First-principles data

Within PBEsol, wurtzite boron monophosphide is found to have a shear modulus (Hill average) of 163.8 GPa, a Young's modulus (Hill average) of 371.8 GPa, an elastic constant C11 of 412.7 GPa, an elastic constant C12 of 63.31 GPa and an elastic constant C13 of 28.20 GPa. As measured, BP (F-43m) has a shear modulus of 136 GPa and a Young's modulus of 362 GPa (polycrystal, nanoindentation).
PbSbVO5 [P-1] was studied in PBE+U, where its volume equals 17.1 Å³ per atom.
W4CoCu [R-3m] was studied in LDA, where its computed band gap equals 0.00 eV.
W2MoO9 [Cmmm] (uniaxial strain ∥ [001]: +0.8%) was studied in PBE (remark: doubtful: the gap is so narrow that the bands may be inverted), where its mean electron effective mass equals 0.23 electron masses.
Within HSE06, MoCrO6 [Amm2] (-0.75% (001) biaxial strain) is found to have a computed band gap of 2.90 eV.
Within PBEsol, In2GaAl3N6 [Cm] (+1.5% shear strain between [100] and [010]) is found to have an energy relative to the unstrained cell of 0.687 meV/atom and a shear stress of 1.211 GPa.
Within r²SCAN, TaZrTi2N4 [C2/m] (on the lattice of HfZrTi2N4) is found to have a density of states within about 0.2 eV of the Fermi level of 0.417 states/eV per atom.
CaSnO2 [R3m] was studied in GW (G₀W₀@PBE), where its computed band gap equals 2.62 eV.
Within PBE, MgCd2O3 [P-3m1] (-1% (0001) biaxial strain) is found to have a computed smallest direct gap of 0.572 eV.
Within PBEsol, In2GeSiO7 [Cm] (uniaxial strain ∥ [100]: -2%) is found to have a mean electron effective mass of 0.30 electron masses.
Within r²SCAN, YPaO4 [I41/amd] (+3% biaxial strain in the (001) plane) (remark: without LO-TO splitting) is found to have a highest zone-center phonon frequency of 643 cm⁻¹.
RuPdNiSi6 [P3m1] was studied in MACE-MPA-0 (machine-learned potential), where its formation energy equals -0.29 eV per atom.
cubic perovskite strontium tin oxide (under an applied pressure of 10 GPa) was studied in PBEsol, where its computed band gap equals 2.10 eV. As measured, SrSnO3 (Pnma) at ambient pressure has a band gap of 4.16 eV.
Within PBEsol, Ti3Ir3GeSi2 [P-6] (-2% (0001) biaxial strain) is found to have a density of states within about 0.2 eV of the Fermi level of 0.623 states/eV per atom, an energy relative to the unstrained cell of 16.94 meV/atom and a mean in-plane stress, positive in tension of -9.699 GPa.
BaMgSe2 [R-3m] (under an applied pressure of 4 GPa) was studied in PBE+D4, where its volume equals 25.5 Å³ per atom.
GaAl3N4 [P-43m] (-1.6% biaxial strain in the (001) plane) was studied in PET-OMat-S (machine-learned potential), where its energy relative to the unstrained cell equals 5.094 meV/atom and its mean in-plane stress, positive in tension equals -4.787 GPa.